Calculated properties

Sn3In3Au2Ni2 (P3m1, no. 156), -0.8% biaxial strain parallel to (10-10) | SevenNet-l3i5 (machine-learned potential) | cell volume per atom 21.6 Å³/atom
FeSi-type RuSi (P213), +0.75% biaxial strain in the (110) plane | RPBE | cell volume per atom 13.6 Å³/atom
PtCr4C2P (Ibam, no. 72) | DFT-PBE | cell volume per atom 10.5 Å³/atom
Nb4CN3 (Fmm2, no. 42) | MACE-MPA-0 (machine-learned potential) | cell volume per atom 11.1 Å³/atom
CsCl-type PdMg, +1% axial strain in the [001] direction | DFT-r2SCAN | cell volume per atom 15.6 Å³/atom [expt.: unstrained PdMg (Pm-3m): volume = 15.78 Å³/atom (diffraction)]
Ga3Al2N3As2 (R3m, no. 160) | rev-vdW-DF2 | cell volume per atom 15.8 Å³/atom
lanthanum oxyselenide (P-3m1, no. 164), +1% biaxial strain parallel to (10-10) | PET-OMAD-S (machine-learned potential) | cell volume per atom 20.6 Å³/atom [expt.: unstrained La2O2Se (P-3m1): volume = 20.44 Å³/atom (diffraction)]
TaNbC2 (P-6m2) | PET-MAD-S 1.6 (machine-learned potential) | cell volume per atom 11.6 Å³/atom
Al3As2Sb (I-4m2), -1.5% uniaxial strain along [001] | DFT-r2SCAN | cell volume per atom 24.8 Å³/atom
CdCrSTe (P3m1, no. 156), +0.5% axial strain in the [1-100] direction | DFT-PBEsol | cell volume per atom 21.1 Å³/atom
PtSeTe (P3m1, no. 156) | DFT (LDA) | cell volume per atom 21.9 Å³/atom
Sn2Sc2O7 (Fd-3m, no. 227), pressure: 12 GPa | PET-OMat-S (machine-learned potential) | cell volume per atom 11.4 Å³/atom
copper (I4/mmm, no. 139), pressure: 9 GPa | DFT-PBEsol | cell volume per atom 10.8 Å³/atom [expt.: Cu (Fm-3m) at ambient pressure: volume = 11.60 Å³/atom (diffraction)]
MoSn2 (P6222) | DFT (LDA) | cell volume per atom 18.7 Å³/atom
Au2P3 (C2/m), at 3 GPa | DFT (LDA) | cell volume per atom 17.6 Å³/atom [expt.: Au2P3 (C2/m) at ambient pressure: volume = 18.77 Å³/atom (diffraction)]
Ga3InTe2Se2 (P3m1, no. 156) | PET-OMat-S+D3(BJ) (machine-learned potential) | cell volume per atom 28.2 Å³/atom
HfSc2BaO6 (P4/mmm, no. 123) | PET-OMat-S (machine-learned potential) | cell volume per atom 13.2 Å³/atom
zinc-blende SiGe (F-43m) | revPBE | cell volume per atom 22.5 Å³/atom
BiSbSeTe2 (P1) | SevenNet-l3i5+D3(BJ) (machine-learned potential) | cell volume per atom 30.8 Å³/atom
Ga2In2P3As (R3m, no. 160), +2% axial strain in the [0001] direction | DFT (LDA) | cell volume per atom 23.4 Å³/atom
NbTiN2 (C2/m, no. 12), -1% biaxial strain parallel to (001) | DFT-PBEsol | cell volume per atom 9.8 Å³/atom
Co9S8 (Fm-3m), -2% uniaxial strain along [001] | DFT-PBEsol | cell volume per atom 13.1 Å³/atom [expt.: unstrained Co9S8 (Fm-3m): volume = 14.39 Å³/atom (diffraction)]
CSi3O8 (Fmm2) | DFT-PBE | cell volume per atom 15.9 Å³/atom
CuCoHf4 (C2/m, no. 12), -1.5% axial strain in the [010] direction | MACE-MPA-0 (machine-learned potential) | cell volume per atom 18.2 Å³/atom